- Al₂B₂N₃P (Amm2), at the lattice parameters of Ga₂B₂N₃P: PBE (remark: doubtful: the gap is so narrow that the bands may be crossed or inverted) calculated band gap 0.12 eV
- VHfO₄ (P2₁): r2SCAN largest spin moment on one atom 1.043 μB
- GeSi₂O₆ (C2), uniaxial strain ∥ [001]: +1.6%: rigid-ion Morse (force field) volume 13.9 Å³ per atom
- ScOs2 (P63/mmc), +1% uniaxial strain along [1-100]: r2SCAN (remark: doubtful: the k-mesh, or the interpolation on it, may be too coarse) lattice constant a 5.201 Å, lattice constant c 8.553 Å [lab value: unstrained ScOs2 (hexagonal Laves C14, MgZn2-type, P63/mmc): a = 5.179, c = 8.484 Å (300 K, powder XRD)]
- SnSSe, freestanding sheet: r2SCAN (remark: doubtful) electron affinity 5.36 eV
- tin disulfide (SnS₂) (Fd-3m), +1% biaxial strain parallel to (001), zero out-of-plane strain: PBE lowest optical phonon at the zone centre (negative if imaginary) 59.99 cm⁻¹
- CuAu-ordered GaAs₀.₅P₀.₅ (P-4m2): PBE0@PBE calculated smallest direct gap 2.263 eV [lab value: GaAs0.5P0.5 (alloy, F-43m): smallest direct gap = 2.04 eV (polycrystal, 1e+17 carriers per cm³, 300 K, electroreflectance)]
- BiInCu₄ (P-6m2), at p = 8 GPa: PET-OMat-S (machine-learned potential) volume 15.7 Å³ per atom
- LiCuS (F-43m), at 8 GPa: r²SCAN+D3(BJ) lowest optical phonon at the zone centre (negative if imaginary) 216.0 cm⁻¹, mean electronic relative permittivity 6.554
- ZnCd₂F₆ (Immm): HSE06@PBE calculated smallest direct gap 5.370 eV
- Al₂CuAg (P4mm), uniaxial strain ∥ [100]: -1.5%: PBEsol density of states within about 0.2 eV of the Fermi level 0.370 states/eV per atom, uniaxial stress, positive in tension -1.593 GPa
- Sc2Au2O3Se3 (C2), +1% uniaxial strain along [100]: PET-OMAD-S+D3(BJ) (machine-learned potential) energy relative to the unstrained cell 0.828 meV/atom, uniaxial stress, positive in tension 1.579 GPa
- ordered Cs₀.₅K₀.₅MnF₄ (P4/n): PBE+U volume 16.4 Å³ per atom
- B20 ruthenium monosilicide, uniaxial strain ∥ [111]: +3%: PBE lowest optical phonon at the zone centre (negative if imaginary) 156.2 cm⁻¹
- NbTaCN (Pm), +1% biaxial strain parallel to (001): PW91 volume 11.5 Å³ per atom
- GeHfO₄ (P2₁): PBE mean electron effective mass 0.69 electron masses
- WNbSi₄ (C2/m): PET-OMAD-S (machine-learned potential) (remark: without LO-TO splitting) highest zone-center phonon frequency 381 cm⁻¹
- tantalum dioxybromide (TaO₂Br) (P4/mmm): PBE calculated band gap 1.26 eV
- ordered PbHf₀.₅Zr₀.₅O₃ (I4mm), -1% biaxial strain parallel to (110): r2SCAN mean electron effective mass 0.32 electron masses
- ordered In₀.₅Ga₀.₅As₀.₅P₀.₅ (P1): HSE03 (remark: doubtful: it includes the strain energy of another functional's geometry) energy relative to the Pmc21 order 15.98 meV/atom
- iridium monosilicide (IrSi) (Pm-3m): SevenNet-0 (machine-learned potential) (remark: doubtful: the cell is unstable against strain in DFT) shear modulus (Hill average) 30.21 GPa, Young's modulus (Hill average) 87.62 GPa, elastic constant C11 324.5 GPa, elastic constant C12 275.8 GPa, elastic constant C44 34.87 GPa, Poisson's ratio (Hill average) 0.450
- GaIn₂N₂As (P3m1): LDA density of states within about 0.2 eV of the Fermi level 0.197 states/eV per atom
- ordered GaP₀.₂₅As₀.₂₅Sb₀.₅ (Cm), +0.8% biaxial strain parallel to (001): PW91 volume 26.1 Å³ per atom
- potassium cadmium trichloride (KCdCl₃) (Pm-3m): LAK formation energy -1.80 eV per atom [lab value: KCdCl3 (Pnma): formation enthalpy = -844.7 kJ/mol (298 K, quoted from Glushko's handbook)]
- rock-salt GeS (Fm-3m): PBEsol volume 18.9 Å³ per atom [lab value: GeS (Pnma): volume = 20.48 Å³/atom (diffraction)]
- antimony selenoiodide (SbSeI) (Pnma): PBE+D3(BJ) longest distance from I to its first shell of neighbours 3.153 Å
- ordered MoSe₀.₅Te₁.₅ (P3m1): PBE calculated band gap 0.33 eV
- Hf₂CS₂ (I4/mmm): r²SCAN+rVV10 density of states within about 0.2 eV of the Fermi level 0.080 states/eV per atom
- PbCdSeTe (Pmm2): PBE (remark: without LO-TO splitting) highest zone-center phonon frequency 146 cm⁻¹
- ordered Cd₀.₅Zn₀.₅Se₀.₅Te₀.₅ (Ima2): PBE density 5.389 g/cm³, mean distance to the nearest neighbour 2.609 Å, lattice constant a 8.715 Å, lattice constant b 8.709 Å, lattice constant c 12.48 Å
- Bi2ScAlO6 (P4/mmm): revTPSS mean electron effective mass 0.16 electron masses
- Ir2Cu3Al3 (P-6m2): PET-OMAD-S (machine-learned potential) (remark: without LO-TO splitting) highest zone-center phonon frequency 399 cm⁻¹